{"formula": "BaSrCu₂Sb₂", "sg": "#44", "xc": "HSE06 hybrid DFT", "volume per atom [Å³ per atom]": 28.0}
{"formula": "ScNbS₄", "sg": "#12", "xc": "LC-ωPBE", "volume per atom [Å³ per atom]": 24.3}
{"formula": "ZnInGaSe₄", "sg": "#82", "xc": "r2SCAN meta-GGA", "volume per atom [Å³ per atom]": 25.7}
{"formula": "GePTe3", "sg": "R-3", "case": "-1.5% biaxial strain in the (0001) plane", "xc": "PET-OMAD-S+D3(BJ) (machine-learned potential)", "volume per atom [Å³ per atom]": 24.9}
{"formula": "KSrSb", "sg": "#129", "xc": "DFT (PBEsol)", "volume per atom [Å³ per atom]": 42.8}
{"formula": "In3Al2P2As3", "sg": "R3m", "case": "-1% biaxial strain in the (0001) plane", "xc": "r2SCAN meta-GGA", "volume per atom [Å³ per atom]": 24.7}
{"formula": "LuC₃O₆H₃", "sg": "#160", "xc": "vdW-DF-C09", "volume per atom [Å³ per atom]": 8.9}
{"formula": "Au₂InGaSeTe₃", "sg": "#1", "case": "at 6 GPa", "xc": "DFT (PBEsol)", "volume per atom [Å³ per atom]": 24.6}
{"formula": "Ga3BP4", "sg": "P-4m2", "xc": "r2SCAN meta-GGA", "volume per atom [Å³ per atom]": 17.9}
{"formula": "AlN", "sg": "#225", "xc": "vdW-DF3-opt1", "volume per atom [Å³ per atom]": 8.3, "expt.": "AlN (P63mc): volume = 10.43 Å³/atom (diffraction)"}
{"formula": "InNbO₄", "sg": "#12", "xc": "SevenNet-l3i5 (machine-learned potential)", "volume per atom [Å³ per atom]": 14.9, "expt.": "InNbO4 (P2/c): volume = 11.96 Å³/atom (diffraction)"}
{"formula": "Ba₃InO", "sg": "#221", "xc": "PET-OMAD-S (machine-learned potential)", "volume per atom [Å³ per atom]": 32.2}
{"formula": "PbO₂", "sg": "#87", "xc": "r2SCAN+rVV10", "volume per atom [Å³ per atom]": 17.4, "expt.": "PbO2 (P42/mnm): volume = 13.88 Å³/atom (diffraction)"}
{"formula": "CuZn₂GaS₄", "sg": "#82", "xc": "HISS", "volume per atom [Å³ per atom]": 19.1, "expt.": "CuZn2GaS4 (I-42m): volume = 19.03 Å³/atom (299 K, diffraction)"}
{"formula": "LiHfPtTl", "sg": "F-43m", "xc": "r2SCAN meta-GGA", "volume per atom [Å³ per atom]": 17.2}
{"formula": "BaHBrCl", "sg": "#6", "case": "-0.5% biaxial strain in the (001) plane", "xc": "WC", "volume per atom [Å³ per atom]": 25.4}